Simulation summary

r2SCAN+U run on Mg2VO3 [C2/m] finished: K_0 = 173 GPa
DFT-r2SCAN run on Li6 Mg1 Se4 [P-42m, No. 111] finished: K_0 = 35 GPa
DFT-r2SCAN run on Fe1 Ga1 [P4/mmm, No. 123] finished: K_0 = 142 GPa
DFT-r2SCAN run on Al1 Fe1 Li1 Nb1 [F-43m, No. 216] finished: K_0 = 122 GPa
DFT-r2SCAN run on O1 Sr1 [P63/mmc, No. 194] finished: K_0 = 75 GPa [experiment: O1 Sr1 (phase not stated): bulk modulus 86.5 GPa (160 K, from single-crystal elastic constants)]
r2SCAN+rVV10 run on Hg2InSbTe2 [P3m1] finished: K_0 = 39 GPa
r2SCAN+U run on Cu1 La2 Mn1 O6 [P-1, No. 2] finished: K_0 = 153 GPa
r2SCAN+U run on Bi1 Cs4 Cu6 F22 Sb1 [Pm, No. 6] finished: K_0 = 31 GPa
DFT-r2SCAN run on Os1 Si1 Ta1 [Pnma, No. 62] finished: K_0 = 281 GPa
r2SCAN+rVV10 run on V2P4S13 [P-1] finished: K_0 = 18 GPa
DFT-r2SCAN run on Co3 Ga4 [R-3m, No. 166] finished: K_0 = 142 GPa
r2SCAN+U run on Mg7 Mo2 O10 [C2/m, No. 12] finished: K_0 = 137 GPa
DFT-r2SCAN run on AgThNTe [P4/nmm] finished: K_0 = 76 GPa
DFT-r2SCAN run on Au1 F2 Na1 [R-3m, No. 166] finished: K_0 = 47 GPa
r2SCAN+rVV10 run on RbMnP [P4/nmm] finished: K_0 = 29 GPa
r2SCAN+rVV10 run on S1 Sn1 [P213, No. 198] finished: K_0 = 27 GPa [experiment: S1 Sn1 (Pnma): bulk modulus 36.6 GPa (synchrotron powder XRD under pressure)]
r2SCAN+rVV10 run on Te2SeO9 [P-3c1] finished: K_0 = 131 GPa
DFT-r2SCAN run on Ba1 Fe2 S4 [P4/nbm, No. 125] finished: K_0 = 35 GPa
DFT-r2SCAN run on F8 Mg3 Na2 [C2/m, No. 12] finished: K_0 = 55 GPa
DFT-r2SCAN run on Al1 As4 Ga1 In2 [I-4, No. 82] finished: K_0 = 65 GPa
r2SCAN+rVV10 run on Mg1 Sb4 Te4 [R-3m, No. 166] finished: K_0 = 31 GPa
DFT-r2SCAN run on Ba1 I4 Li2 [I422, No. 97] finished: K_0 = 19 GPa
r2SCAN+U run on Fe2 Ni1 O4 [Cm, No. 8] finished: K_0 = 183 GPa [experiment: Fe2 Ni1 O4 (spinel, Fd-3m): bulk modulus 182.3 GPa]
DFT-PBEsol run on Ga2 O1 Sc6 [Fm-3m, No. 225] finished: K_0 = 87 GPa
DFT-PBEsol run on Co2 Tc1 Zn1 [I4/mmm, No. 139] finished: K_0 = 245 GPa
DFT-r2SCAN run on Ag1 S2 Sb1 [Fd-3m, No. 227] finished: K_0 = 70 GPa
DFT-r2SCAN run on Br2 Hf2 Te1 [P63/mmc, No. 194] finished: K_0 = 29 GPa
DFT-r2SCAN run on Si3 Tc2 Zn1 [P4mm, No. 99] finished: K_0 = 213 GPa
DFT-r2SCAN run on NaMnP [R-3m] finished: K_0 = 44 GPa
DFT-r2SCAN run on Cr1 O4 Ta1 [Pmmm, No. 47] finished: K_0 = 235 GPa [experiment: Cr1 O4 Ta1 (alloy, P42/mnm): bulk modulus 181 GPa]
r2SCAN+U run on Cr1 Mo2 O6 [P21/c, No. 14] finished: K_0 = 212 GPa
DFT-r2SCAN run on Ti3Co8ZnSi4 [Pm-3m] finished: K_0 = 218 GPa